Formula	Space group	Case	observed	Functional	Result
Mo2IrNi	I4/mmm	-	-	GGA-PBEsol	C13 234.4 GPa; C33 451.1 GPa; C44 172.5 GPa; unscreened plasma energy averaged over polarisation directions 5.458 eV; unscreened plasma energy in the basal plane 6.143 eV; bare c-axis plasma frequency ωp,c 3.726 eV
Sr2LuPO6	Fm-3m	started as R-3	-	r²SCAN	ΔE relative to Fm-3m 0.00 meV per atom
ordered CdSe0.5Te0.5	P-4m2	uniaxially strained by -0.75% along [001]	-	LDA	E_strain 0.141 meV per atom; uniaxial stress (+ tensile, − compressive) -0.195 GPa
Co3Ge	Pm-3m	-	-	LDA (VWN)	electronic DOS in a window of about ±0.2 eV centered on the Fermi energy 1.788 states/eV per atom; ⟨vF⟩ 1.305 10⁵ m/s; spin polarisation near the Fermi level -67.43 %; maximum spin magnetic moment on a single atom 1.021 Bohr magnetons
Ta3MoAsP3	Amm2	-	-	r²SCAN	electron-phonon resistivity at 300 K 26.5 μΩ·cm
PdCdAu2	F222	-	-	r2SCAN+SOC	electronic DOS in a window of about ±0.4 eV centered on the Fermi energy 0.264 states/eV per atom; formation energy referenced to the I4/mmm phases of PdAu3 and PdCd3 -128.8 meV per atom
CuHfN2	P3m1	-	-	LDA+SOC	electronic DOS in a window of about ±0.2 eV centered on the Fermi energy 0.890 states/eV per atom
LaAg3Si2	Cmmm	in the LaAg3Al2 lattice	-	LAK	electronic DOS in a window of about ±0.2 eV centered on the Fermi energy 0.368 states/eV per atom
CrIrSe	Cmcm	in the CrIrTe lattice	-	r2SCAN+D3(BJ)	mean nearest-neighbor separation 2.449 angstrom; mean distance d_avg of the 4 nearest atoms from the Se site 2.552 angstrom
rock salt NaBr	-	pressurized to 1.5 GPa	NaBr (Fm-3m) at ambient pressure: volume 26.64 Å³/atom (diffraction)	PET-OMat-S+D3(BJ) (machine-learned potential)	mean atomic volume 24.3 A^3/atom
HfZrPtS6	P3m1	under biaxial strain of +2.25% in the (0001) plane, other dimensions fixed	-	HSE06+D3(BJ)	minimum optical phonon frequency ω_min at the Γ point (imaginary modes negative) 26.41 cm^-1
Ta3Rh5	Cmmm	+1.6% biaxial strain in the (001) plane, other dimensions held	-	optB88-vdW	electronic DOS in a window of about ±0.2 eV centered on the Fermi energy 0.793 states/eV per atom